DFT results

alpha-PbO2-type SnO₂ in Pbcn, #60 by HISS => calculated lowest direct band-gap energy E_dir 4.653 eV [experiment: SnO2 (Pbcn): band gap = 3.74 eV (film, optical transmission)]
BaCu₂O₂ in I4₁/amd, #141, at 3 GPa by LDA => calculated lowest direct band-gap energy E_dir 1.365 eV